Computed values

Q: What does r2SCAN+rVV10, from the Fermi surface give for PdNiMg₂Sb₂ (#160)?
A: The mean plasma frequency is 5.61 eV.

Q: What does HSE06+D3 give for CoSe₂Cl₂ (#10)?
A: The density ρ is 4.57 g/cm^3.

Task: estimate the DFT-r2SCAN result for ZrSiS (#139).
Answer: volume per atom 17.1 Å^3/atom
As measured, ZrSiS (P4/nmm) has a volume of 16.95 Å³/atom (diffraction).

Task: estimate the DFT-r2SCAN result for AlTh₃H (#221).
Answer: density ρ 10.02 g/cm^3, energy above the lowest-energy combination of other phases 125 meV per atom, cohesive energy 4.95 eV atom⁻¹ and total DOS at the Fermi energy 0.70 per eV per atom

Task: estimate the DFT-r2SCAN result for CuPaP₂ (#156).
Answer: ΔEf -0.77 eV atom⁻¹

Q: What does r2SCAN+rVV10 give for PbLaCuS3 (Cmcm)?
A: The ΔEf is -1.31 eV atom⁻¹.

Q: What does anisotropic Eliashberg theory in PBEsol give for BeScSiAs (#129)?
A: The Tc obtained by solving the anisotropic Eliashberg equations is 0.0 K.

Q: What does DFT-r2SCAN give for TiOF₂ (#1)?
A: The volume per atom is 13.9 Å^3/atom.

Task: estimate the r2SCAN+rVV10 result for Ta₂BaS₄ (#57) (without spin polarization).
Answer: density ρ 6.80 g/cm^3 and cohesive energy 6.08 eV atom⁻¹

Q: What does r2SCAN+rVV10 give for ordered Na₀.₅Li₀.₅Pb (#166)?
A: The ΔEf is -0.26 eV atom⁻¹.

Q: What does DD-r2SCANH with spin-orbit coupling give for stannite GaZn₂CuS₄?
A: The DD-r2SCANH minimum direct gap minus fundamental gap is 0.00 eV.

Q: What does r2SCAN+rVV10 give for CsGeIBr₂ (#63)?
A: The magnetic moment is 0.00 μB/atom.

Q: What does r2SCAN, from the optical spectrum give for Rh₆YGe₄ (#187)?
A: The Drude plasma frequency is 3.14 eV.

Q: What does DFT-r2SCAN give for RhRb₂H₇ (#42)?
A: The calculated VBM–CBM gap is 4.06 eV.

Task: estimate the DFT-HSE06 result for ZrTiS6 (Pm).
Answer: calculated smallest direct gap 1.50 eV

Task: estimate the a calculation of effective masses (r2SCAN on HSE06's structure, without spin-orbit coupling) result for GaLiN (#164).
Answer: minimum eigenvalue of the hole effective-mass tensor 0.21 m_e, hole effective mass in the heaviest direction 7.67 m_e, separation ΔE between the top valence band and the next lower band at the hole band edge 0.90 eV, smallest vertical gap to the next band up among states near the conduction band edge 3.05 eV and closest approach in energy of the top valence band to the next lower band around the VBM 0.81 eV

Task: estimate the DFT-r2SCAN result for CdPd₃ (#139).
Answer: ΔEf -0.30 eV atom⁻¹

Task: estimate the r2SCAN+rVV10 result for monoclinic NiMg₂H₄.
Answer: volume per atom 9.4 Å^3/atom
Experiment gives NiMg2H4 (C2/m) a volume of 9.81 Å³/atom (diffraction).

Q: What does DFT-r2SCAN give for Mg₂BaS₃ (#36)?
A: The magnetic moment is 0.00 μB/atom.

Task: estimate the r2SCAN+rVV10 result for Sr₃As₈P₆ (#14).
Answer: calculated VBM–CBM gap 1.54 eV

Q: What does DFT-r2SCAN give for Mn₂ScB₄ (#71)?
A: The volume per atom is 9.2 Å^3/atom.

Task: estimate the r2SCAN with spin-orbit coupling result for antiperovskite Rb3AuO (Pm-3m).
Answer: valley splitting energy at the top of the valence band with the r2SCAN meta-GGA 0.000 meV

Q: What does HSE06+D3 give for LuSI (#59)?
A: The volume per atom is 30.7 Å^3/atom.

Task: estimate the evGW0 from PBE result for YTlSe₂ (#166).
Answer: smallest direct gap from eigenvalue self-consistent GW0 3.16 eV